DFT results

1. PbHg$_5$S$_2$Se$_4$ (space group Cm, No. 8), at the lattice parameters of PbCd$_5$S$_2$Se$_4$: r²SCAN+rVV10 theoretical VBM–CBM gap 0.2 eV
2. NaLaCu10 (space group P6/mmm): PBEsol theoretical VBM–CBM gap 0.0 eV
3. α-Sr$_2$VO$_4$, +0.75% biaxial strain parallel to (110): SCAN theoretical VBM–CBM gap 0.0 eV; vs experimental value: Sr2VO4 (I4/mmm): band gap 0.2 eV (film, optical conductivity)
4. rutile ZnF$_2$ (space group P4$_2$/mnm, No. 136): PBE theoretical VBM–CBM gap 3.5 eV; vs experimental value: band gap 7.0 eV
5. alpha-cristobalite SiO$_2$, (100)-plane biaxial strain: +2%, cell clamped out of plane: PBEsol theoretical VBM–CBM gap 5.5 eV; vs experimental value: unstrained SiO2 (hexagonal, P3121): band gap 8.9 eV (direct)
6. ordered Ga$_{0.25}$Al$_{0.75}$P$_{0.5}$Sb$_{0.5}$ (space group P$\bar{4}$m2, No. 115): PBE+D3(BJ) theoretical VBM–CBM gap 0.8 eV
7. ZrSn$_3$Se$_8$ (space group P$\bar{3}$m1, No. 164), -0.75% biaxial strain parallel to (0001): PBE0@PBE theoretical VBM–CBM gap 1.6 eV
8. Zn$_2$SiO$_4$ (space group I$\bar{4}$2d, No. 122), +0.75% biaxial strain parallel to (001): mBJ theoretical VBM–CBM gap 4.8 eV; vs experimental value: unstrained Zn2SiO4 (willemite, R-3): band gap 5.4 eV
9. NiPt (space group Pm$\bar{3}$m, No. 221): SCAN theoretical VBM–CBM gap 0.0 eV; vs experimental value: Pt0.5Ni0.5 (alloy, disordered fcc, Fm-3m): band gap 0 eV (a metal, no gap)
10. B20 NiSi: BLYP theoretical VBM–CBM gap 0.0 eV; vs experimental value: NiSi (Pnma): band gap 0 eV (metallic, no gap)
11. Mg3Al (space group Pm-3m): LDA theoretical VBM–CBM gap 0.0 eV
12. Ba$_2$LaTaS$_6$ (space group Fm$\bar{3}$m, No. 225), at p = 4 GPa: PBEsol theoretical VBM–CBM gap 0.5 eV
13. InGaS2 (space group P-3m1), +0.75% biaxial strain in the (0001) plane: PBE theoretical VBM–CBM gap 0.9 eV
14. TaNb$_2$CN$_2$ (space group Imm2, No. 44), -1% biaxial strain parallel to (010): PBE theoretical VBM–CBM gap 0.0 eV
15. NaNbS$_2$ (space group P6$_3$/mmc, No. 194), +3% biaxial strain parallel to (11$\bar{2}$0): HSE06@PBE theoretical VBM–CBM gap 0.9 eV
16. ordered Hf$_{0.5}$Zr$_{0.5}$Sn$_2$S$_6$, free-standing 2D crystal, +1% uniaxial strain along the shortest lattice vector: PBE0@PBE theoretical VBM–CBM gap 2.7 eV